First-principles data

[r2SCAN meta-GGA] SrCu2O3 (Pmmn), at 5 GPa: N(E) within ~0.4 eV of E_F = 0.293 states/eV per atom
[r2SCAN+rVV10] orthorhombic Li2CaPH (Cmcm), keeping the Li2SrPH lattice: effective mass of electrons = 1.08 m_0
[SCAN+rVV10] monoclinic Nb2Te9 (C2/c) (remark: doubtful: it includes the strain energy of another functional's geometry): ΔE_f = -0.29 eV per atom
[r2SCAN meta-GGA] trigonal Ta3Co7NiAl (P3m1): ΔE_f = -0.17 eV per atom
[SOGGA] FeB-type ZrGe: N(E) within ~0.2 eV of E_F = 0.233 states/eV per atom
[HSE06 hybrid DFT] cubic Y4Ir7Pb6 (Im-3m), +1% uniaxial strain parallel to [001]: average volume per atom = 20.4 Å^3/atom
[r2SCAN meta-GGA] tetragonal BaCdPF (P4/nmm): ΔE_f = -2.05 eV per atom
[SevenNet-l3i5 (machine-learned potential)] rhombohedral W2TiTa2C5 (R3m): minimum optical phonon frequency ω_min at the Γ point (imaginary modes negative) = 54.34 1/cm
[DFT (PBEsol)] orthorhombic CdHgSeTe (Pmm2), (010) in-plane biaxial strain of +2%: strain energy E_s = 5.191 meV atom⁻¹, average of the two in-plane principal stresses (tension taken as positive) = 1.389 GPa
[HSE06 hybrid DFT] monoclinic CoAu3In2 (Cm): theoretical electronic band gap = 0.00 eV
[DFT (PBEsol)] hexagonal NaBaAs (P-62m): bulk modulus B = 33 GPa
[HSE06 hybrid DFT] monoclinic Sr2GaSiP (P21/m) (remark: doubtful: it includes the strain energy of another functional's geometry): ΔE_f = -0.70 eV per atom
[PET-OMat-S (machine-learned potential)] β-Cr2N (P-31m), +1% uniaxial strain along [1-100]: strain energy E_s = 0.716 meV atom⁻¹, uniaxial stress σ (positive in tension) = 2.364 GPa
[PET-OMAD-S (machine-learned potential)] orthorhombic TaRh (Pmma): average volume per atom = 15.4 Å^3/atom
[PET-OMat-S (machine-learned potential)] monoclinic AgPtIn3 (P2/m): average volume per atom = 22.1 Å^3/atom
[r2SCAN meta-GGA] Zr3O (R-3c): average volume per atom = 18.0 Å^3/atom [measured: volume 17.83 Å³/atom (diffraction)]
[r2SCAN meta-GGA] monoclinic InGaAlSb3 (Cm): theoretical electronic band gap = 0.00 eV
[HSE06+D3] monoclinic S (C2/c), external pressure of 6 GPa: theoretical direct band gap = 2.996 eV, hole effective mass m_h* harmonically averaged over directions = 1.284 m_0
[r2SCAN meta-GGA] tetragonal Pt3HgIn2 (P4/mmm): lattice parameter a = 3.063 Å, lattice parameter c = 11.37 Å, mass density = 15.81 g/cm3, mean nearest-neighbor separation = 2.843 Å, shortest Pt–X distance (X in the first shell) = 2.808 Å, maximum distance from Pt to its first-shell neighbors = 3.063 Å
[HSE06 hybrid DFT] cubic CaY2O4 (Fd-3m): lattice parameter a = 9.588 Å, mass density = 4.249 g/cm3, mean nearest-neighbor separation = 2.280 Å
[DFT (PBEsol)] ScTi2Cr3 (P4/mmm) (remark: not the ground state): N(E) within ~0.2 eV of E_F = 1.433 states/eV per atom, spin polarisation near the Fermi level = -28.71 %, maximum site-projected spin moment = 1.910 μB
[PET-OMAD-S (machine-learned potential)] Ir2PbB2 (I4/mmm): bulk modulus B = 157 GPa
[MACE-MPA-0 (machine-learned potential)] Ru3NiAl4 (Cmmm), +1.6% uniaxial strain along [001]: strain energy E_s = 2.953 meV atom⁻¹, uniaxial stress σ (positive in tension) = 4.335 GPa
[DD-RSH-CAM] ScWN3 (R3c): theoretical direct band gap = 2.351 eV
[DFT (PBEsol)] tetragonal Co7Ir (I4/mmm): average volume per atom = 11.1 Å^3/atom
[rVV10] thiourea (CH4N2S) (Pnma): average volume per atom = 10.5 Å^3/atom [measured: volume 11.27 Å³/atom (diffraction)]
[TASK] kotulskite (PdTe), +1.12% shear, axes [1-100] and [0001]: N(E) within ~0.2 eV of E_F = 0.484 states/eV per atom, average electron speed at the Fermi level = 6.126 10⁵ m/s
[DFT (PBEsol)] rhombohedral CuCN2 (R-3m): ΔE_f = 0.36 eV per atom
[HSE06 hybrid DFT] monoclinic Hf3Si5Ge (C2): ΔE_f = -0.48 eV per atom
[r2SCAN meta-GGA] orthorhombic MoAl2SbO8 (Cmmm) (remark: not the ground state): mass density = 5.468 g/cm3, mean nearest-neighbor separation = 1.907 Å, lattice parameter a = 6.287 Å, unit-cell edge length b = 6.378 Å, lattice parameter c = 6.054 Å, average Al-site bond length (6 nearest neighbors) = 1.924 Å
[rVV10] cubic Kr (Fm-3m), external pressure of 4.5 GPa: theoretical electronic band gap = 7.14 eV [measured: Kr (solid, Fm-3m) at ambient pressure: band gap 11.61 eV]
[N12] tetragonal YScSb (I4/mmm): average volume per atom = 24.4 Å^3/atom